With DFT (r2SCAN), we obtain for the (11-20) surface plane of rhombohedral ordered Ga0.8Al0.2As [No. 160] (film thickness 6.1 Å) a valence band maximum below the vacuum level of 5.33 eV.

With r²SCAN+D4, we obtain for a neutral antimony antisite on the gallium site in orthorhombic Al3BiGaSb3 [No. 25] (calculated in a cell of 32 atoms) a total spin moment per cell of 0.002 μB and a maximum site-projected spin moment of 0.000 μB.

Calculations on tin at the antimony position in tetragonal Sb2Ti [No. 140] (site fraction 1/16) with DFT (r2SCAN) yield a substitution energy of 0.28 eV.

Calculations on the (010) surface of Co4HfZrSi4 [C2/m] (3.7 Å film) with DFT (PBE) yield a specific surface energy of 2.33 J m⁻².

Calculations on the (001) surface of ZrTiO4 [P2/c] (10.2 Å film) with DFT (PBEsol) yield an electron affinity of 3.84 eV.

Calculations on fcc Co with PET-OMat-S (machine-learned potential) yield a Hill shear modulus of 97.32 GPa, an aggregate Young's modulus Y (VRH) of 244.9 GPa, an elastic stiffness constant C11 of 240.7 GPa, an elastic stiffness constant C12 of 132.7 GPa, an elastic stiffness constant C44 of 144.3 GPa and a polycrystalline Poisson's ratio ν (Hill average) of 0.258. In the lab, it shows a Young's modulus of 199.7 GPa (β (fcc), 298 K), a C11 of 225 GPa (298 K), a C12 of 160 GPa (298 K), a C44 of 92 GPa (298 K) and a Poisson's ratio of 0.337 (β (fcc), 298 K). In the lab, Co (ε, hexagonal, P63/mmc) shows a shear modulus of 76 GPa.

Calculations on orthorhombic CdMg3SSeTe2 [No. 25] with DFT (PBEsol) yield a conduction-band effective mass of 0.18 m_0.

Calculations on monoclinic TaW [No. 10] with DFT (PBEsol) yield a D(E) averaged from about 0.2 eV below to about 0.2 eV above EF of 0.737 states/eV per atom.

Calculations on the (010) surface plane of orthorhombic ordered TiSi0.5Ge0.5 [No. 65] (film thickness 6.5 Å) with DFT (PBEsol) yield a calculated energy gap of 0.00 eV.

With hybrid DFT (HSE06), we obtain for the (11-20) surface plane of rhombohedral KO3Sb [No. 148] (film thickness 11.0 Å) a calculated energy gap of 3.90 eV.

Calculations on a neutral cadmium antisite on the arsenic site in tetragonal As2Cd [No. 98] (24-site supercell, μ_As at the As-rich limit) with DFT (r2SCAN) yield a formation energy of 2.38 eV.

With DFT (PBE), we obtain for AgCuBr2 [P3m1] a calculated energy gap of 0.39 eV.

Calculations on the (11-20) surface plane of trigonal Al2CaSi2 [No. 164] (film thickness 8.3 Å) with DFT (PBE) yield a valence band maximum below the vacuum level of 3.93 eV.

Calculations on a two-dimensional structure of monoclinic BiSbSeTe2 [No. 6] (1L) with HSE06@PBE yield a calculated min. direct gap of 1.246 eV.

Calculations on GeSi5 [P-1] with hybrid DFT (HSE06) yield a calculated largest eigenvalue gap in the neighborhood of the Fermi level of 1.172 eV and a calculated ε(lowest unoccupied) − ε(highest occupied) of 1.172 eV.

With PBE+D3(BJ), we obtain for phosphorus at the oxygen position (next to 2 Al and 2 Lu) in rhombohedral AlLuO3 [No. 155] (with 4.17% phosphorus) a total spin moment per cell of 1 μB and a maximum site-projected spin moment of 0.519 μB.

Calculations on a neutral S vacancy in a sheet of WSSe (36-atom cell, from the pure elements) with DFT (PBE) (remark: doubtful: it includes the strain energy of another functional's geometry) yield a formation energy of 2.86 eV.

Calculations on InGaAlP3 [Imm2] with DFT (PBE) yield a conduction-band effective mass of 0.13 m_0.

With DFT (PBE), we obtain for the (010) surface plane of monoclinic C6NbTi2W3 [No. 12] (film thickness 9.2 Å) a D(E) averaged from about 0.2 eV below to about 0.2 eV above EF of 0.418 states/eV per atom.

Calculations on rhombohedral Al2Ga3NP4 [No. 160] with DFT (PBEsol) yield a ΔHf of -0.40 eV/atom.

Calculations on tetragonal BaO12PbSn4Sr2 [No. 139] with MACE-MPA-0 (machine-learned potential) yield a highest zone-center phonon frequency of the computed cell of 745.6 cm^-1.

With PET-OMat-S (machine-learned potential), we obtain for BaCuCoAs2 [I-4m2] a frequency of the lowest Γ-point optical mode (negative values denote imaginary frequencies) of 76.80 cm^-1.

With DFT (PBE), we obtain for the (101) surface plane of tetragonal Si3TiV4 [No. 140] (film thickness 4.2 Å) a calculated energy gap of 0.00 eV.

With PBE0, we obtain for iodine at the tellurium position (next to 2 Mn and 2 Zn) in monoclinic MnTe3Zn2 [No. 8] (site fraction 1/18) a calculated largest eigenvalue gap in the neighborhood of the Fermi level of 2.052 eV, a calculated ε(lowest unoccupied) − ε(highest occupied) of 0.940 eV, a total spin moment per cell of 1 μB and a maximum site-projected spin moment of 4.475 μB.